DFT results

Compound & Space group & Method & Result & observed \\
\hline
Fe2Pt4Si & P4/mmm & DFT (r2SCAN) & formation enthalpy -0.5 eV per atom & - \\
GaAlO3 & R-3 & hybrid DFT (HSE06) & theoretical bandgap energy 6.1 eV & GaAlO3 (alloy, R-3c): band gap = 6.45 eV (film, XPS energy-loss onset) \\
triclinic Pb$_2$TiOF$_6$ & P1, No. 1 & DFT (r2SCAN) & total magnetic moment per atom 0.0 μB per atom & - \\
Mg2CdF6 & P42/mnm & hybrid DFT (HSE06) & theoretical direct gap E$_g$^dir 7.32 eV; theoretical band gap with SOC 7.01 eV & - \\